DFT results

[HSE06] CsRbMg₂Bi₂ (space group P4mm, tetragonal): computed largest energy gap near the Fermi level = 0.903 eV, computed energy separation between the highest filled and lowest empty states = 0.903 eV
[r2SCAN] Ca₅VO₆ (space group C2/m, monoclinic), v_O⁰ (site 2 of 2), supercell size: 36 atoms (remark: not the ground state): computed largest energy gap near the Fermi level = 1.035 eV, computed energy separation between the highest filled and lowest empty states = 1.035 eV
[HISS] Sr2BeP2 (space group Cmc21), neutral Be interstitial, 30-atom cell: computed largest energy gap near the Fermi level = 0.766 eV, computed energy separation between the highest filled and lowest empty states = 0.000 eV
[r2SCAN] SrHF (space group P4/nmm, tetragonal), O_F, 1/8 substitution: computed largest energy gap near the Fermi level = 2.995 eV, computed energy separation between the highest filled and lowest empty states = 0.000 eV
[DD-PBE0] Ga₄P₃As (space group Cmc2₁, orthorhombic), V_As⁰, supercell size: 32 atoms: computed largest energy gap near the Fermi level = 0.617 eV, computed energy separation between the highest filled and lowest empty states = 0.000 eV; vs experiment: GaP0.75As0.25 (alloy, F-43m): band gap = 2.12 eV (300 K, indirect, single-crystal epitaxial film, optical measurement)
[HSE06] Sc3In3Ga2N8 (space group C2/m), S substituting for N (site 5 of 5), 1 in 24: computed largest energy gap near the Fermi level = 1.861 eV, computed energy separation between the highest filled and lowest empty states = 0.000 eV
[HSE06] MgZnSe₂ (space group I4̄2d, tetragonal), Ag_Mg, 1/8 substitution: computed largest energy gap near the Fermi level = 2.235 eV, computed energy separation between the highest filled and lowest empty states = 0.000 eV, net spin magnetic moment per cell = 1 μ_B, largest atomic spin magnetic moment = 0.137 μ_B
[HSE06] skutterudite IrAs₃, P_As, 1/24 substitution: computed largest energy gap near the Fermi level = 0.767 eV, computed energy separation between the highest filled and lowest empty states = 0.767 eV
[HSE06] NaPS₃ (space group P2₁/m, monoclinic), Cl_S (site 1 of 5), 1/24 substitution: computed largest energy gap near the Fermi level = 1.505 eV, computed energy separation between the highest filled and lowest empty states = 1.505 eV, net spin magnetic moment per cell = 1 μ_B, largest atomic spin magnetic moment = 0.214 μ_B
[PBE0-1/3] M'-GdTaO₄, C_O (3-fold site), 12.5% C doping (remark: doubtful): computed largest energy gap near the Fermi level = 3.659 eV
[HSE06@PBE] ZnGaAlS4 (space group I-4), Bi substituting for Zn, 1 in 5: computed largest energy gap near the Fermi level = 2.005 eV, computed energy separation between the highest filled and lowest empty states = 0.821 eV, net spin magnetic moment per cell = 1 μ_B, largest atomic spin magnetic moment = 0.216 μ_B
[HSE06] wurtzite GaN, Au_Ga, 5.56% Au doping: computed largest energy gap near the Fermi level = 1.177 eV, computed energy separation between the highest filled and lowest empty states = 0.000 eV, net spin magnetic moment per cell = 2 μ_B, largest atomic spin magnetic moment = 0.543 μ_B; vs experiment: undoped GaN (wurtzite, P63mc): band gap = 3.4 eV (at Γ)
[PBEsol] Zn3PBrI2 (space group Pm), neutral I vacancy (2-fold site), 28-atom cell: computed largest energy gap near the Fermi level = 1.013 eV, computed energy separation between the highest filled and lowest empty states = 0.130 eV
[DD-RSH-CAM] LuF₃ (space group Pm3̄m, cubic): computed largest energy gap near the Fermi level = 13.90 eV, computed energy separation between the highest filled and lowest empty states = 13.90 eV
[r²SCAN+SOC] Ga₅Al₃P₅As₃ (space group P1, triclinic), Si_Al (next to 1 As, 1 Ga and 2 P), 1/6 substitution: computed largest energy gap near the Fermi level = 0.615 eV, computed energy separation between the highest filled and lowest empty states = 0.000 eV
[HSE06] LiI (space group Fm3̄m, cubic): computed largest energy gap near the Fermi level = 5.217 eV, computed energy separation between the highest filled and lowest empty states = 5.217 eV; vs experiment: optical gap = 5.94 eV (lowest exciton peak)